Task: estimate the WC result for antifluorite potassium telluride (+1% uniaxial strain along [001]).
Answer: mean atomic volume 44.8 Å^3/atom
Experimentally, unstrained K2Te (Fm-3m) has a volume of 45.15 Å³/atom (diffraction).

Q: What does PW91 give for perovskite potassium zinc fluoride?
A: The mean atomic volume is 13.8 Å^3/atom.
As measured, it has a volume of 13.29 Å³/atom (diffraction).